First-principles data

CeNiO3 (R-3c) by PET-OMat-S (machine-learned potential) → volume per atom 11.9 Å3/atom
CSeTiZr (P-6m2) by MACE-MPA-0 (machine-learned potential) (remark: without LO-TO splitting) → highest Γ-point phonon frequency 444 cm⁻¹
Mo3TaTi2 (Cmm2) by GGA-PBEsol → min. optical phonon freq. at Γ (imag. as negative) 52.33 cm⁻¹, λep 0.850, electron mean free path at 300 K 3.371 nm
AcLi2NaP2 (P-3m1) by r²SCAN → volume per atom 20.3 Å3/atom
MgSnTi2 (P4/mmm), cell parameters taken from MgSc2Sn by r²SCAN (remark: doubtful: the run may have ended in a false, metastable or unconverged electronic or spin state) → magnetic moment per atom 0.01 μ_B/atom
CuS (P63mc), -2.4% isotropic strain within the (0001) plane by r2SCAN+D3(BJ)-ATM → volume per atom 16.7 Å3/atom; vs observed: unstrained CuS (P63/mmc): volume = 17.01 Å³/atom (diffraction)
Nb4Ta3 (I4/mmm), +0.75% isotropic strain within the (110) plane by HSEsol → density of states N(E) averaged over approximately EF ± 0.2 eV 1.118 states/eV per atom, energy difference ΔE with respect to the unstrained lattice 0.624 meV per atom, mean in-plane stress (negative in compression) 1.150 GPa
Co4Ga3Hf (Im-3m) by HSE → magnetic moment per atom 0.56 μ_B/atom